First-principles data

Within r²SCAN+rVV10, SrNi2O5 in P-1 (nonmagnetic calculation) is found to have a calculated minimum vertical gap between the valence and conduction bands of 1.31 eV.
FeCO3 in C2/c was studied in hybrid DFT (HSE06), where its spin-alignment-induced bandgap narrowing in HSE06 equals 0.06 eV and its HSE06 electronic gap with all magnetic moments aligned parallel equals 3.65 eV.
Within r²SCAN+rVV10, monoclinic EuI2 is found to have a maximum local magnetic moment of 6.94 μ_B, a volume magnetization μ0M of 0.68 T and an energy of the lowest non-ferromagnetic order relative to the ferromagnetic state of 1 meV per magnetic atom.
In experiments on SnO (P4/nmm), the cohesive energy is 837.1 kJ/mol (enthalpy of atomisation at 298.15 K). In experiments on SnO (tetragonal, P4/nmm), the density is 6.446 g/cm³ (273 K). SnO in P-43m was studied in DFT-PBE, where its D_calc equals 4.48 g/cm3, its E_compound − E_competing phases equals 205 meV per atom and its cohesion energy equals 4.20 eV per atom.
CeFeNi4 in Cmmm was studied in DFT (r2SCAN), where its calculated band gap equals 0.00 eV.
LuPaO4 in Pmmn was studied in hybrid DFT (HSE06), where its calculated band gap equals 4.51 eV.
Within DFT (r2SCAN), LaCrOSe2 in Pnma (remark: the magnetic order is undecided) is found to have a net magnetization of 0.60 μB/atom.
Ca2BeSi2 in Cmcm was studied in DFT (r2SCAN), where its heat of formation equals -0.47 eV per atom.
LuBi(PO4)2 in I-4m2 was studied in hybrid DFT (HSE06), where its calculated minimum vertical gap between the valence and conduction bands equals 6.27 eV.
Within DFT (r2SCAN), OsPS in P21/c is found to have a shear elastic modulus of 145.5 GPa and a modulus of elasticity in tension of 353 GPa.
In experiments on Cs2ZrCl6 (Fm-3m), the optical gap is 4.77 eV (nanostructure, UV-visible absorption onset). Within hybrid DFT (HSE06), vacancy-ordered double perovskite Cs2ZrCl6 is found to have a calculated band gap of 4.95 eV.
Within hybrid DFT (HSE06), YAlO3 in Imma is found to have a calculated band gap of 6.02 eV.
LaAuSe2 in P2/c was studied in DFT-PBEsol, where its volume per atom equals 26.6 Å³/atom.
Cs2TlAlH6 in Fm-3m was studied in PBE0, where its calculated minimum vertical gap between the valence and conduction bands equals 3.30 eV and its D_calc equals 4.82 g/cm3.
When Sr2Pb (Pnma) is measured, the volume is 38.47 Å³/atom (diffraction). Sr2Pb in Fm-3m was studied in DFT (r2SCAN), where its volume per atom equals 43.6 Å³/atom.
In experiments on TlF (Pbcm), the density is 8.2 g/cm³ and the cohesive energy is 582 kJ/mol, or 3.02 eV per atom (heats of formation). TlF in Cmcm was studied in r²SCAN+rVV10, where its D_calc equals 8.53 g/cm3, its E_compound − E_competing phases equals 23 meV per atom and its cohesion energy equals 3.49 eV per atom.
Within DFT (r2SCAN), LiMo2BO8 in P2 is found to have a D_calc of 3.91 g/cm3 and a cohesion energy of 5.67 eV per atom.
Within DFT (r2SCAN), CsAgCoF6 in P41 is found to have a volume per atom of 16.9 Å³/atom.
Within hybrid DFT (HSE06), CaSeO3 in P21/c is found to have a calculated minimum vertical gap between the valence and conduction bands of 6.08 eV.
Within r²SCAN+U, Na2Ca3V2F12 in C2/m is found to have a volume per atom of 13.8 Å³/atom.
CsRb2BiF6 in R3 was studied in DFT-PBEsol, where its D_calc equals 4.45 g/cm3.
Within DFT-PBE, VMnH6 in F-43m is found to have a heat of formation of 0.09 eV per atom.
Within HSE06 under pressure (with r²SCAN+rVV10's cells and pressures), Ba2InSbSe5 in Cmc21 is found to have a HSE06 volume deformation potential of the minimum direct band gap of -0.49 eV.
Within DFT (r2SCAN), ordered LiIn0.5Al0.5F3 in P63 is found to have a calculated minimum vertical gap between the valence and conduction bands of 4.34 eV.